Within r2SCAN+rVV10, orthorhombic Ni6HgIn5 (space group Pmmm, #47) is found to have a volume of 16.8 Å³/atom.
Within r2SCAN, orthorhombic RhPS (space group Pca21, #29) is found to have a volume of 15.2 Å³/atom.
Within r2SCAN+rVV10, tetragonal Li3CuTiSe4 (space group P-42m, #111) is found to have a volume of 22.3 Å³/atom.
Within r2SCAN+rVV10, CsGaI4 (space group I222) is found to have a volume of 47.8 Å³/atom.
Within r2SCAN, LiAl7Si2N10 (space group P21) is found to have a volume of 10.1 Å³/atom.
Within r2SCAN, tetragonal Zr5Ir3N (space group P4/mmm, #123) is found to have a volume of 17.2 Å³/atom.
Within r2SCAN, monoclinic LuY(BO3)2 (space group P2/c, #13) is found to have a volume of 11.6 Å³/atom.
Within r2SCAN, CaCd2 (space group Imma) is found to have a volume of 26.0 Å³/atom.
Within r2SCAN, orthorhombic Rb7Au5O2 (space group Immm, #71) is found to have a volume of 31.4 Å³/atom. When Rb7Au5O2 (Immm) is measured, the volume is 31.53 Å³/atom (diffraction).
tetragonal BiOBr (space group P4/nmm) was studied in r2SCAN+rVV10, where its volume equals 20.9 Å³/atom. In experiments on it, the volume is 20.64 Å³/atom (diffraction).
sinhalite (MgAlBO4) was studied in HSE06, where its volume equals 8.6 Å³/atom. Measurements on it find a volume of 8.66 Å³/atom (diffraction).
rhombohedral Rb4Ta3SbO12 (space group R-3m, #166) was studied in r2SCAN, where its volume equals 15.2 Å³/atom.
tetragonal NaTbTl4Pb2 (space group I4/mmm, #139) was studied in PBEsol, where its volume equals 26.8 Å³/atom.
Cs2Bi2GeTe5 (space group R3m) was studied in r2SCAN+rVV10, where its volume equals 37.3 Å³/atom.
LiLaSb2 (space group P21/m) was studied in r2SCAN, where its volume equals 27.0 Å³/atom.
Within r2SCAN, monoclinic Pb2LuSbO6 (space group P21/c, #14) is found to have a volume of 14.0 Å³/atom.
LaGaH (space group Cmcm) was studied in r2SCAN, where its volume equals 19.3 Å³/atom.
Within r2SCAN, trigonal LiSnP (space group P3m1, #156) is found to have a volume of 22.8 Å³/atom.
ZnAu2Br3Cl (space group Ima2) was studied in r2SCAN+rVV10, where its volume equals 27.6 Å³/atom.
tetragonal MgZnSi2As4 (space group I-4, #82) was studied in r2SCAN, where its volume equals 22.4 Å³/atom.
Within r2SCAN+rVV10, hexagonal NdNiSb (space group P63/mmc, #194) is found to have a volume of 22.4 Å³/atom.
monoclinic Pb2PoO3(TeO3) (space group P21, #4) was studied in r2SCAN, where its volume equals 17.6 Å³/atom.
HgSb2S4 (space group C2/m) was studied in r2SCAN+rVV10, where its volume equals 25.1 Å³/atom.
Within PBEsol, orthorhombic PdAsH (space group Imma, #74) is found to have a volume of 12.7 Å³/atom.
monoclinic MoO3 (space group Pm, #6) was studied in r2SCAN+rVV10, where its volume equals 13.1 Å³/atom. Experiment gives MoO3 (Pnma) a volume of 12.69 Å³/atom (diffraction).
ZrPtBi (space group F-43m) was studied in r2SCAN, where its volume equals 23.5 Å³/atom.
Within r2SCAN, Mg2PdSi (space group F-43m) is found to have a volume of 15.8 Å³/atom.
rutile PtO2 was studied in rev-vdW-DF2, where its volume equals 11.1 Å³/atom.
orthorhombic ScCuBe4 (space group Cmmm, #65) was studied in r2SCAN, where its volume equals 11.0 Å³/atom.
Within r2SCAN+D4, monoclinic Hg2AsOF5 (space group Pm, #6) is found to have a volume of 17.1 Å³/atom.
Li2CdI4 (space group I-42m) was studied in r2SCAN+rVV10, where its volume equals 35.7 Å³/atom.
hexagonal ThPtAl (space group P-62m, #189) was studied in r2SCAN, where its volume equals 21.4 Å³/atom.